When Ag2In3 in C2/m (at 0.5 GPa) is calculated with vdW-DF-C09, the DOS within ~0.2 eV of E_F is 0.343 states/eV per atom. When Pb2BiTaO6 in Amm2 (-1% biaxial strain in the (001) plane) is calculated with PBEsol, the cell volume per atom is 16.6 Å^3/atom. We ran PBEsol on H4NF in P63mc and found that its B_0 is 33 GPa. We ran HSE06@PBE on 4H-ZnS (-4.5% biaxial strain in the (0001) plane, other dimensions held) and found that its calculated smallest valence-to-conduction band gap at the same k-point is 3.478 eV. In experiments on unstrained ZnS (4H, P63mc), the band gap is 3.85 eV. We ran PBE+D3(BJ) on wurtzite InN in P63mc (+0.75% biaxial strain in the (0001) plane) (remark: without LO-TO splitting) and found that its highest Γ-point phonon frequency is 537 1/cm. When InN (F-43m) is measured, the highest zone-centre phonon is 457 cm⁻¹ (film, Raman scattering). When MgSn2O4 in R3m is calculated with SevenNet-0 (machine-learned potential), the formation enthalpy is -1.66 eV atom⁻¹. We ran r2SCAN on YSc2In3N6 in Cm and found that its formation enthalpy is -1.01 eV atom⁻¹. When Cs2KAgF6 in Fm-3m is calculated with PBE+D4, the formation enthalpy is -2.12 eV atom⁻¹. We ran EAM (force field) on Fe2CoPd in P4/mmm (-4.5% biaxial strain in the (001) plane, other dimensions held) (remark: without LO-TO splitting) and found that its highest Γ-point phonon frequency is 345 1/cm. We ran PET-OMAD-S (machine-learned potential) on SnGe in Pmma (-1.6% uniaxial strain along [100]) and found that its strain energy is 1.323 meV/atom and its uniaxial stress (tension positive) is -0.910 GPa. We ran MACE-MPA-0 (machine-learned potential) on MgCdZn2O4 in I4/mmm and found that its G_Hill is 59.45 GPa, its modulus of elasticity (Hill average) is 157.2 GPa, its maximum phonon frequency at Γ (simulation cell) is 529.1 1/cm and its ΔE relative to the P4/mmm configuration is 2.250 meV/atom. We ran MS2 on TiMo3CN3 in P3m1 (+3.38% shear strain between [1-100] and [0001]) and found that its DOS within ~0.2 eV of E_F is 0.311 states/eV per atom.